Calculated properties

r2SCAN predicts that CoNi$_4$Si$_{10}$ (Immm, No. 71) (-2% biaxial strain in the (100) plane) has a theoretical electronic band gap of 0.0 eV.

HSE06 gives SnPb$_3$SSe$_2$Te (Fmmm, No. 69) (remark: doubtful: the step to a band edge, which was taken from another method's bands, may not hold here) a theoretical electronic band gap of 0.0 eV.

BLYP predicts that CoZnO$_2$ (Cm, No. 8) has a theoretical electronic band gap of 0.0 eV.

r2SCAN gives Ir3Ni3Cd8 (C2/m) (+2.4% biaxial strain in the (010) plane) a theoretical electronic band gap of 0.0 eV.

r2SCAN gives B2AsSb (R3m) (+1% uniaxial strain along [0001]) a theoretical electronic band gap of 0.8 eV.

PBE gives a sheet of BiSb5Se3Te6 a theoretical electronic band gap of 0.7 eV.

PBEsol gives GaAs (F-43m) (on the lattice of GaP) a theoretical electronic band gap of 1.1 eV. Measurements on unstrained GaAs (F-43m) find a band gap of 1.4 eV (300 K).

optB88-vdW gives PtSiCSn (R3m) a theoretical electronic band gap of 0.0 eV.

HSE06@PBE gives Al$_3$GaO$_6$ (R-3, No. 148) (+1% biaxial strain in the (0001) plane) a theoretical electronic band gap of 6.4 eV. In the lab, Al3GaO6 (alloy, R-3c) shows a band gap of 7.88 eV (film, XPS energy-loss onset).

HSE06@PBE predicts that GaN (P63/mmc) (at 4.5 GPa) has a theoretical electronic band gap of 2.3 eV. Measurements on GaN (wurtzite, P63mc) at ambient pressure find a band gap of 3.39 eV (298 K).

PBE predicts that W3O8 (Cmmm) has a theoretical electronic band gap of 0.0 eV.

HSE03 gives a two-dimensional (2D) nanosheet of Hf$_2$SSe$_3$ a theoretical electronic band gap of 1.0 eV.

PBE gives C$_7$Sn (Cm, No. 8) a theoretical electronic band gap of 0.0 eV.

RPBE+D3 gives MgHgI$_4$ (P-4m2, No. 115) (+1.5% biaxial strain in the (001) plane) a theoretical electronic band gap of 1.8 eV.

r2SCAN gives PtCoSi$_2$ (Pmc2$_1$, No. 26) (-2.4% uniaxial strain along [100]) a theoretical electronic band gap of 0.0 eV.

LDA gives manganese sulfide (P6$_3$/mmc, No. 194) (on the lattice of MnSe) a theoretical electronic band gap of 0.4 eV.

r2SCAN gives B2 GdAu (at 4 GPa) a theoretical electronic band gap of 0.0 eV.

PBEsol gives Na2TaNbO6 (Pmm2) (at 9 GPa) a theoretical electronic band gap of 2.0 eV.

PW91 predicts that CaAl2HfO6 (Imm2) has a theoretical electronic band gap of 4.1 eV.

r2SCAN gives HfZrTi$_2$O$_8$ (C2/m, No. 12) (+1% biaxial strain in the (100) plane) a theoretical electronic band gap of 2.5 eV.

LDA predicts that Na2CdPb (F-43m) has a theoretical electronic band gap of 0.0 eV.

PBE gives Sr$_2$AsNbO$_6$ (P4/mmm, No. 123) a theoretical electronic band gap of 0.0 eV.

PBE0@PBE predicts that MgZn$_3$O$_4$ (Pm, No. 6) has a theoretical electronic band gap of 3.7 eV. Experimentally, MgZn3O4 (alloy, P63mc) has a band gap of 3.83 eV (film, optical absorption).

PBE predicts that BaSrMgReO6 (F-43m) (+1.5% uniaxial strain along [001]) has a theoretical electronic band gap of 0.0 eV.